Computed values

TaPd2Cu in I4/mmm / DFT (r2SCAN) / elastic tensor component C13 173.4 GPa / elastic tensor component C33 328.9 GPa / elastic tensor component C44 101.7 GPa / νH 0.345
rhombohedral Al₂CS in No. 166 / PET-MAD-S 1.6 (machine-learned potential) / modulus of rigidity (Hill average) 117.6 GPa / E_VRH 276.3 GPa / elastic tensor component C11 338.9 GPa / elastic tensor component C12 39.97 GPa / elastic tensor component C13 34.77 GPa / elastic tensor component C33 378.5 GPa
Ag5Li3 in P4/mmm, -0.5% biaxial strain in the (110) plane / optB88-vdW / average volume per atom 18 Å3/atom
tetragonal Pb₂SnZnTe₄ in No. 123 / vdW-DF-C09 / DOS within ~0.2 eV of EF 0.199 states/eV per atom
orthorhombic Ti₃VC₄ in No. 65 / GFN1-xTB (tight binding) (remark: without LO-TO splitting) / highest phonon wavenumber at q = 0 (without LO–TO splitting) 621 1/cm
Cu2NiSnS4 in Fmm2 / DFT (PBEsol) / ρ_calc 4.892 g/cc / average nearest-neighbor distance ⟨dNN⟩ 2.233 Å / lattice constant a 7.473 Å / b lattice parameter 7.484 Å / lattice parameter c 10.50 Å / avg. NN distance at the Ni site (4 neighbors) 2.176 Å
rhombohedral KCuF₆ in No. 148 / DFT (PBEsol) / wavenumber of the lowest-lying optical phonon at the Brillouin zone centre (negative if imaginary) 67.46 1/cm
orthorhombic NbGa₂O₄ in No. 74 / DFT (r2SCAN) / DOS within ~0.4 eV of EF 0.488 states/eV per atom
rhombohedral Ta₄C₃P in No. 166 / DFT (r2SCAN) / average volume per atom 12 Å3/atom
rhombohedral Sb₂S₂Se in No. 160 / rev-vdW-DF2 (remark: without LO-TO splitting) / highest phonon wavenumber at q = 0 (without LO–TO splitting) 259 1/cm
orthorhombic NbMo₆Cr in No. 65 / DFT (r2SCAN) / calculated band-gap energy 0.0 eV
tetragonal Ba₂RuFeO₆ in No. 139 / hybrid DFT (HSE06) / calculated band-gap energy 1.4 eV
orthorhombic Ti₃Rh₂NiGa₂Al in No. 38 / DFT (r2SCAN) / ρ_calc 7.296 g/cc / average nearest-neighbor distance ⟨dNN⟩ 2.536 Å / lattice constant a 3.024 Å / b lattice parameter 12.28 Å / lattice parameter c 7.040 Å / avg. NN distance at the Rh site (11 neighbors) 2.715 Å
tetragonal Ta₇Mo in No. 123, +2% biaxial strain in the (001) plane, other dimensions held / DFT (r2SCAN) (remark: doubtful) / energy relative to the unstrained structure 19.10 meV per atom
tetragonal Ta₂Nb₅ in No. 139, +2% biaxial strain in the (001) plane / DFT (r2SCAN) / lattice constant a 3.367 Å / lattice parameter c 22.64 Å / ρ_calc 10.69 g/cc / average nearest-neighbor distance ⟨dNN⟩ 2.875 Å / shortest Nb nearest-neighbour distance 2.873 Å / longest Nb bond length in the first coordination shell 2.880 Å
tetragonal BaLuCuAlO₅ in No. 99, on the lattice of BaLuCuFeO5 / DFT (r2SCAN) / DOS within ~0.2 eV of EF 0.085 states/eV per atom
tetragonal MnPtNi₂N in No. 123, spins 120° spiral / DFT (PBEsol) / calculated band-gap energy 0.0 eV
triclinic C₃H₅N₉ in No. 2, -3% biaxial strain in the (001) plane / r2SCAN+D3(BJ)-ATM / average volume per atom 9 Å3/atom; vs lab value: unstrained C3H5N9 (P-1): volume 9.92 Å³/atom (150 K, diffraction)
ZrPdHg2 in P4/mmm / hybrid DFT (HSE06) (remark: doubtful: it includes the strain energy of another functional's geometry) / formation energy -0.2 eV per atom
hexagonal Ti₂SnN in No. 194, -1% biaxial strain in the (0001) plane / DFT (r2SCAN) / lattice strain perpendicular to the (0001) planes 1.181 %
hexagonal TiC in No. 194 / DFT (r2SCAN) / average volume per atom 11 Å3/atom; vs lab value: TiC (Fm-3m): volume 10.13 Å³/atom (diffraction)
trigonal BaCa₂CuSi₂O₈ in No. 164 / revTPSS / DOS within ~0.4 eV of EF 0.178 states/eV per atom / degree of spin polarisation around EF -99.76 % / largest on-site spin moment 0.715 μB
tetragonal NiAg₆ in No. 139 / DFT (LDA) (remark: doubtful: it includes the strain energy of another functional's geometry) / formation energy 0.1 eV per atom
A15 Mo₃Pt / r2SCAN+rVV10 (remark: doubtful) / DOS within ~0.2 eV of EF 0.868 states/eV per atom
orthorhombic B₂Al₃As₄Sb in No. 44 / DFT (PBEsol) / Debye temperature ΘD from the average sound velocity 397.7 K
hcp Ni in No. 194 / DFT (LDA) (remark: doubtful) / average Fermi velocity 1.987 10⁵ m/s
monoclinic Mn₃Pt₇ in No. 12, -3% uniaxial strain along [010], other dimensions held / DFT (PBEsol) / net magnetization 1.2 μB/atom
trigonal KTlZn₂P₂ in No. 164 / hybrid DFT (HSE06) / calculated Eg (direct) 1.847 eV
monoclinic BiSeCl in No. 11 / rev-vdW-DF2 / ρ_calc 5.995 g/cc / average nearest-neighbor distance ⟨dNN⟩ 2.883 Å / lattice constant a 6.042 Å / b lattice parameter 4.117 Å / lattice parameter c 7.203 Å / interaxial angle β in the conventional cell 90.46 deg
Pd6Se in R-3m, +2% uniaxial strain along [1-100] / DFT (PBEsol) / energy relative to the unstrained structure -0.289 meV per atom / applied uniaxial stress (σ > 0 for tension) -0.335 GPa
monoclinic Au₈Mg₃ in No. 12 / hybrid DFT (HSE06) / calculated band-gap energy 0.0 eV
triclinic C₆H₁₄AgN₄O₁₂ in No. 2, +2% biaxial strain in the (001) plane / r2SCAN+D3(BJ) (remark: doubtful: the average over energy may be far from the value at the Fermi level itself, and can even change the other way) / DOS within ~0.4 eV of EF 0.086 states/eV per atom